DFT results

Q: What does PBEsol with the coupling to phonons give for Zr₆TcPb₂ [P6̄2m]?
A: The Sommerfeld coefficient γ is 38.52 mJ/(mol K²).

Task: estimate the r²SCAN, of the electrons alone result for K₃CuI₄ [I4̄3m].
Answer: birefringence 0.000 and refractive index 1.875

Task: estimate the DFT-PBEsol result for Ti₃SnB₄ [P6̄m2].
Answer: resistivity at 300 K of a square wire 8 nm wide 27.6 μΩ cm

Task: estimate the r²SCAN, of the electrons alone, at long wavelengths result for CsAlGeSe4 [I-4].
Answer: birefringence 0.245 and refractive index 2.101

Q: What does HSE06, on the structure from r²SCAN+rVV10 give for Rb₂Zn₂TeS₄ [C2/m]?
A: The electronic permittivity in HSE06 is 5.10.

Q: What does DFT-r2SCAN give for L12 TiRh₃?
A: The phonon-limited resistivity at 300 K is 12.0 μΩ cm.

Task: estimate the DFT-r2SCAN result for Cs₂SnH₂Br₄ [C2/m].
Answer: magnetic moment 0.00 μB per atom

Task: estimate the r²SCAN+rVV10 result for K3Tl3As2 [R32].
Answer: formation energy -0.25 eV per atom

Q: What does a learned potential, harmonic, on a structure that the potential relaxed and DFT didn't give for BaRuSb₃ [I4mm] (element: Sb)?
A: The lowest optical phonon at Γ (negative if imaginary) by a learned potential is 83 cm⁻¹, the highest phonon at Γ without the LO shift by a learned potential is 213 cm⁻¹, the lowest phonon among the waves that double the cell (negative if imaginary) by a learned potential is 51 cm⁻¹, the most imaginary phonon (negative, or 0 if there is none) by a learned potential is 0 cm⁻¹, the top of the phonon spectrum by a learned potential is 225 cm⁻¹ and the mean phonon frequency by a learned potential is 122 cm⁻¹.

Q: What does rev-vdW-DF2 give for CsAuCl₃ [I4/mcm]?
A: The volume is 29.2 Å³ per atom.
Experimentally, CsAuCl3 (Fm-3m) has a volume of 28.61 Å³/atom (diffraction).

Task: estimate the DFT-r2SCAN result for V2O5 [Pbcm].
Answer: electronic permittivity 7.90
Measurements on V2O5 (Pmmn) find an electronic permittivity of 4.

Q: What does DFT-r2SCAN give for LaAsS [Pnma]?
A: The formation energy is -1.91 eV per atom.